At the WC level, the (101) surface of Lu2MoO6 [I-42m] (3.9 Å film) shows an electron affinity of 2.95 eV.
At the PBEsol level, a La_Ba center in BaSc2ZrO6 [Pmn2_1, #31] (1 in 4) shows a computed widest gap near the Fermi level of 3.767 eV and a computed gap between filled and empty levels of 0.000 eV.
According to PBEsol, a TlInTiF6(010) slab [Cm, #8] (6.0 Å film) has an ionization potential of 6.09 eV.
At the HISS level, pyrite-type GeN2 shows a computed band gap of 4.73 eV.
At the LDA level, an elpasolite K2NaCrF6(110) slab (11.7 Å film) shows an electron affinity of 3.09 eV.
According to mTASK, ordered ScSe0.5S0.5 [R3m, #160] has a density of states within about 0.2 eV of the Fermi level of 0.157 states/eV per atom and a mean Fermi velocity of 2.721 10⁵ m/s.
According to HISS, a CsSnSb(110) slab [C2/m, #12] (8.4 Å film) has a computed smallest direct gap of 0.863 eV.
At the LDA level, a CoPtNi3(11-20) slab [R3m, #160] (7.7 Å film) shows a density of states within about 0.2 eV of the Fermi level of 1.571 states/eV per atom, a spin polarisation near the Fermi level of -71.51 % and a largest spin moment on one atom of 1.915 μB.
According to r2SCAN, a MgScNi(110) slab [P4/mmm, #123] (6.7 Å film) has a mean distance to the nearest neighbour of 2.659 Å, a distance between the film's outermost nuclei of 4.620 Å and a shortest distance between two atoms of 2.462 Å.
According to HSE06+D3(BJ), a Te_Se center (site 1 of 4) in TiZr2TaSe8 [C2/m, #12] (1 in 16) has a density of states within about 0.4 eV of the Fermi level of 0.254 states/eV per atom.
At the PBEsol level, CaScSe2 [P4/mmm, #123] shows a volume of 22.0 Å³/atom.
At the SOGGA level, a Ga_Ge center in tetragonal spinel GeCu2O4 (1 in 4) (remark: doubtful) shows a net spin moment of the cell of 0.002 μB and a largest spin moment on one atom of 0.464 μB.
At the BEEF-vdW level, a BaRh2In(10-10) slab [P6_3/mmc, #194] (4.0 Å film) (remark: doubtful) shows a density of states within about 0.2 eV of the Fermi level of 1.300 states/eV per atom.
At the PBEsol level, a V_Li (q = 0) center (site 1 of 4) in Li4CuCl5 [R3m, #160] (40-atom cell) (remark: doubtful: the moment doesn't fit the electron count, so bands are partly filled on this k-mesh) shows a net spin moment of the cell of 0.556 μB and a largest spin moment on one atom of 0.113 μB.
At the HSE06 level, an Ir_Mg center in chalcopyrite MgGeP2 (1 in 10) shows a computed widest gap near the Fermi level of 0.968 eV and a computed gap between filled and empty levels of 0.000 eV. Experimentally, undoped MgGeP2 (sphalerite, F-43m) has a band gap of 2.0 eV.
At the HSE06 level, Sr3LaMgIn3 [R3m, #160] shows a density of states within about 0.4 eV of the Fermi level of 0.521 states/eV per atom.
At the PBEsol level, a Pt4Cu(10-11) slab [R-3m, #166] (9.4 Å film) shows a surface energy of 2.18 J/m2.
At the r2SCAN level, SrLa3Li2 [P4/mmm, #123] shows a lattice constant a of 3.930 Å, a lattice constant c of 13.63 Å, a density of 4.086 g/cm³, a mean distance to the nearest neighbour of 3.447 Å and a mean distance from Li to its 13 nearest neighbours of 3.567 Å.
At the PBEsol level, a WTiSi2(100) slab [Pmn2_1, #31] (4.0 Å film) shows a density of states within about 0.2 eV of the Fermi level of 0.889 states/eV per atom.
According to PBEsol+DMFT, Mn3Re3Cd2Ge4 [Cmmm] has a largest lasting moment of a d shell in the paramagnet of 3.118 μB and a largest instantaneous moment of a d shell of 3.346 μB.
According to HSE06, a BaMgF4(010) slab [Cmcm, #63] (7.2 Å film) has a surface energy of 0.27 J/m2.
According to HSE06, Ca2SnS4 [Ama2, #40] has a lattice constant a of 9.726 Å, a lattice constant b of 10.18 Å and a lattice constant c of 7.008 Å.
At the SevenNet-l3i5+D3(BJ) (machine-learned potential) level, SrO2 [I4/mmm] shows a volume of 14.0 Å³/atom. When it is measured, the volume is 13.76 Å³/atom (diffraction).
At the PBEsol level, ScTiPd2 [P4/mmm, #123] shows a density of states within about 0.2 eV of the Fermi level of 1.143 states/eV per atom, a mean Fermi velocity of 3.293 10⁵ m/s, an elastic constant C11 of 131.3 GPa, an elastic constant C12 of 142.5 GPa, an elastic constant C13 of 126.7 GPa and an elastic constant C33 of 145.1 GPa.
According to MACE-MPA-0 (machine-learned potential), a MoNi2Si3(11-20) slab [R3m, #160] (7.5 Å film) has a surface energy of 1.68 J/m2.
At the AM05 level, CaYNi4Si4 [Cmmm, #65] shows a density of states within about 0.4 eV of the Fermi level of 0.623 states/eV per atom.
According to HLE17, LuPtAs [P6_3/mmc, #194] has a density of states within about 0.4 eV of the Fermi level of 0.206 states/eV per atom.
At the HSE06 level, Ta4Nb5 [I4/mmm, #139] shows a density of states within about 0.2 eV of the Fermi level of 1.166 states/eV per atom.
According to LDA, a Sn_Mn center (next to 8 Mn) in D03 Mn3Si (1 in 24) has a density of states within about 0.4 eV of the Fermi level of 1.100 states/eV per atom, a spin polarisation near the Fermi level of 42.82 %, a net spin moment of the cell of 8.293 μB and a largest spin moment on one atom of 1.929 μB.
According to Hartree-Fock, a Ti_Sc center in Sc2CdSe4 [I4_1/amd, #141] (1 in 8) (remark: doubtful) has a net spin moment of the cell of 1 μB.
According to HSE06, an AuInTe2(001) slab [I-42m, #121] (20.7 Å film) (remark: doubtful: the cell may not be fully relaxed) has a distance between the film's outermost nuclei of 18.17 Å.
At the HSE06 level, Ti3Co2Ga3 [P-62m, #189] shows a computed band gap of 0.00 eV.